Compound, Space group, Case, Functional, Remark, Result, lab value
AlB2-type TaB2, "P6/mmm, No. 191", -, WC, -, electronic DOS in a window of about ±0.2 eV centered on the Fermi energy 0.322 states/eV per atom; ⟨vF⟩ 8.921 10⁵ m/s, -
B1 ScSb, -, -, DFT (PBE), -, electronic DOS in a window of about ±0.2 eV centered on the Fermi energy 0.180 states/eV per atom; ⟨vF⟩ 6.652 10⁵ m/s, -
RhPtNiAl3, "P4mm, No. 99", -, r2SCAN meta-GGA, -, electronic DOS in a window of about ±0.2 eV centered on the Fermi energy 0.346 states/eV per atom; isotropic shear modulus μ (Hill approximation) 70.23 GPa; isotropic Young's modulus in the Voigt–Reuss–Hill (VRH) scheme 188.3 GPa; second-order elastic constant C11 255.1 GPa; second-order elastic constant C12 157.7 GPa; second-order elastic constant C13 179.3 GPa, -
B2 MgPd, -, -, optB88-vdW, -, electronic DOS in a window of about ±0.2 eV centered on the Fermi energy 0.449 states/eV per atom; ⟨vF⟩ 8.124 10⁵ m/s; direction-averaged Drude plasma frequency 7.751 eV; ρ0λ averaged over transport directions 8.017 10⁻¹⁶ Ω m², -
RuB2, Fddd, -, r2SCAN meta-GGA, doubtful, electronic DOS in a window of about ±0.2 eV centered on the Fermi energy 0.038 states/eV per atom, -
alpha-Sn, Fd-3m, +1% biaxial strain in the (001) plane, PBEsol+D3(BJ), -, electronic DOS in a window of about ±0.2 eV centered on the Fermi energy 0.072 states/eV per atom, -
hexagonal close-packed Lu, -, -, r2SCAN meta-GGA, -, electronic DOS in a window of about ±0.2 eV centered on the Fermi energy 1.638 states/eV per atom; ⟨vF⟩ 3.052 10⁵ m/s; isotropic shear modulus μ (Hill approximation) 30.03 GPa; isotropic Young's modulus in the Voigt–Reuss–Hill (VRH) scheme 74.19 GPa; second-order elastic constant C11 92.71 GPa; second-order elastic constant C12 33.10 GPa, "shear modulus = 27.1 GPa, Young's modulus = 68.6 GPa (hcp, 298 K), C11 = 86.2 GPa (295 K, measured values compiled by Hearmon), C12 = 32 GPa (single crystal)"
hcp Re, "P63/mmc, No. 194", +1.2% biaxial strain in the (0001) plane, r2SCAN meta-GGA, -, electronic DOS in a window of about ±0.2 eV centered on the Fermi energy 0.810 states/eV per atom; total energy per atom referenced to zero strain 9.944 meV per atom; direction-averaged in-plane stress σip (positive for tension) 8.299 GPa, -
CoAl5, "P2/m, No. 10", -, DFT (PBE), -, electronic DOS in a window of about ±0.2 eV centered on the Fermi energy 0.374 states/eV per atom, -
bcc Mo, -, -, r2SCAN meta-GGA, -, electronic DOS in a window of about ±0.2 eV centered on the Fermi energy 0.564 states/eV per atom; ⟨vF⟩ 8.429 10⁵ m/s, -
Ga3P2Sb, "P3m1, No. 156", on the lattice of Ga3P2As, vdW-DF2, -, electronic DOS in a window of about ±0.2 eV centered on the Fermi energy 0.048 states/eV per atom, -
Ta2CuAl5, P4/mmm, -, DFT (PBEsol), -, electronic DOS in a window of about ±0.2 eV centered on the Fermi energy 0.517 states/eV per atom; isotropic shear modulus μ (Hill approximation) 84.96 GPa; isotropic Young's modulus in the Voigt–Reuss–Hill (VRH) scheme 212.3 GPa; second-order elastic constant C11 210.4 GPa; second-order elastic constant C12 140.3 GPa; second-order elastic constant C13 78.33 GPa, -
WRe, "Pm-3m, No. 221", -, PW91, -, electronic DOS in a window of about ±0.2 eV centered on the Fermi energy 0.875 states/eV per atom; direction-averaged Drude plasma frequency 8.760 eV; ρ0λ averaged over transport directions 4.809 10⁻¹⁶ Ω m², -
phi-AgIn2, "I4/mcm, No. 140", at 4 GPa, r2SCAN meta-GGA, -, electronic DOS in a window of about ±0.2 eV centered on the Fermi energy 0.360 states/eV per atom, -
IrAu, "Pm-3m, No. 221", -, BLYP, -, electronic DOS in a window of about ±0.2 eV centered on the Fermi energy 1.885 states/eV per atom; ⟨vF⟩ 3.218 10⁵ m/s, -
TiWIrAl, F-43m, -, r2SCAN meta-GGA, -, electronic DOS in a window of about ±0.2 eV centered on the Fermi energy 1.013 states/eV per atom; ⟨vF⟩ 3.214 10⁵ m/s; isotropic shear modulus μ (Hill approximation) 83.83 GPa; isotropic Young's modulus in the Voigt–Reuss–Hill (VRH) scheme 223.6 GPa; second-order elastic constant C11 295.4 GPa; second-order elastic constant C12 188.1 GPa, -